Simulation summary

Crystal & Space group & System & Method & Remark & Theoretical band gap [eV] & experimental value \\
\hline
TaMoGe2Si2(100) & C2/m, no. 12 & 8.1 Å film & DFT (PBE) & - & 0.00 & - \\
cubic K$_2$CrF$_6$ & - & - & LAK & - & 0.00 & - \\
(1 0 0)-oriented KLi$_2$PS$_4$ surface & I$\bar{4}$2m & film thickness 16.3 Å & DFT (PBE) & - & 2.40 & - \\
(1 1 1)-oriented Fe surface & Fm$\bar{3}$m & film thickness 7.9 Å & DFT (PBE) & doubtful & 0.00 & bulk Fe (Im-3m): band gap = 0 eV (a metal, no gap) \\
Mg$_3$F$_2$Br$_4$ & I4/mmm & - & DFT (PBE) & - & 3.33 & - \\
Zn2SSe & P3m1 & (11-20) surface, 7.9 Å film & HSE06@PBE & - & 3.31 & - \\
(1 1 0)-oriented rock-salt YN surface & Fm$\bar{3}$m & film thickness 8.6 Å & DFT-LDA & - & 0.00 & bulk YN (Fm-3m): band gap = 1.5 eV \\
sinoite (Si$_2$N$_2$O) & - & (1 1 0) facet, film thickness 18.7 Å & PBE+D3(BJ) & - & 3.79 & - \\
(1 0 0)-oriented MgZnO$_2$ surface & C2/m & film thickness 19.3 Å & DFT (PBE) & - & 2.15 & MgZnO2 (alloy, P63mc): band gap = 4.5 eV (film) \\
In2Si2O7 & C2/m & (110) surface, 15.6 Å film & HSE06@PBE & - & 4.20 & - \\
(1 0 0)-oriented ZrCuSiAs surface & P4/nmm & film thickness 9.1 Å & DFT (PBE) & - & 0.00 & - \\
SnSiO$_4$ & I4$_1$/amd & - & DFT (PBE) & - & 2.33 & - \\
ZrSnS$_4$ & P2/m & two-dimensional crystal, 1-layer slab & TPSS & - & 0.36 & - \\
defect stannite ZnIn$_2$Se$_4$ & - & - & HSE06@PBE & - & 1.68 & ZnIn2Se4 (I-42m): band gap = 2.0 eV (film, 295 K, optical absorption) \\
orthorhombic ZnSiN2 & Pna21 & - & GLLB-SC & - & 4.97 & - \\
ε-InSe & - & two-dimensional crystal, 3-layer stack & PBE+D3(BJ) & - & 0.77 & InSe (P-6m2): optical gap = 1.9 eV (film, 2 layers, 300 K, photoluminescence) \\